DFT results

hybrid DFT (HSE06) run on cubic Al2Sr6O (space group Fm-3m, No. 225) finished: volume per atom = 33.3 Å^3/atom
MACE-MPA-0 (machine-learned potential) run on tetragonal CrTa2 (space group I4/mmm, No. 139), -0.5% axial strain in the [110] direction finished: volume per atom = 16.0 Å^3/atom
HSE06+D3 run on C2H5O3Re (space group P21/c), at 4.5 GPa finished: volume per atom = 9.1 Å^3/atom; vs lab value: C2H5O3Re (P21/c) at ambient pressure: volume 11.16 Å³/atom (150 K, diffraction)
DFT (PBEsol) run on tetragonal Zr3GeO8 (space group I-42m, No. 121), +0.8% axial strain in the [001] direction finished: volume per atom = 10.9 Å^3/atom; vs lab value: unstrained Zr3GeO8 (I-42m): volume 10.91 Å³/atom (diffraction)
hybrid DFT (HSE06) run on hexagonal lanthanum fluoride (space group P63/mmc, No. 194) finished: volume per atom = 13.8 Å^3/atom; vs lab value: volume 13.70 Å³/atom (diffraction)
rigid-ion Morse (force field) run on monoclinic Ni4CaSr3O8 (space group Pm, No. 6) finished: volume per atom = 12.8 Å^3/atom
DFT (r2SCAN) run on orthorhombic Ag2PbGeO4 (space group I222, No. 23), under an applied pressure of 4 GPa finished: volume per atom = 14.3 Å^3/atom
PET-OMat-S+D3(BJ) (machine-learned potential) run on C3H3BrN2O3 (space group P21/m), at 2 GPa finished: volume per atom = 10.7 Å^3/atom
PET-OMat-S (machine-learned potential) run on Ga6AlN2P5 (space group Cm) finished: volume per atom = 17.8 Å^3/atom
hybrid DFT (HSE06) run on rhombohedral AlIn6As6P (space group R3m, No. 160), biaxial ε_∥ = -3%, (0001) plane finished: volume per atom = 26.0 Å^3/atom
optB88-vdW run on tetragonal carbon dioxide (space group P42/mnm, No. 136) finished: volume per atom = 13.7 Å^3/atom; vs lab value: CO2 (Pa-3): volume 14.82 Å³/atom (150 K, diffraction)
r2SCAN+D3(BJ) run on orthorhombic phosphorus trifluoride (space group Ama2, No. 40) (remark: doubtful: two programs disagree under rev-vdW-DF2) finished: volume per atom = 16.3 Å^3/atom
DFT-LDA run on tetragonal PuAsTe (space group P4/nmm, No. 129) finished: volume per atom = 23.3 Å^3/atom
DFT-LDA run on MnTe (space group F-43m), +0.75% biaxial strain in the (111) plane finished: volume per atom = 28.2 Å^3/atom; vs lab value: unstrained MnTe (P63/mmc): volume 25.20 Å³/atom (diffraction)
PET-OMat-S (machine-learned potential) run on trigonal Fe5Ge (space group P-3m1, No. 164) finished: volume per atom = 11.7 Å^3/atom
HISS run on cubic TiWBa2O6 (space group Fm-3m, No. 225) finished: volume per atom = 12.7 Å^3/atom